C2H8Cl2N4NiS2 (Cc): theory against experiment

Volume: expt.: 13.37 Å³/atom (100 K, diffraction) | calculated: r²SCAN+rVV10 12.32 Å³/atom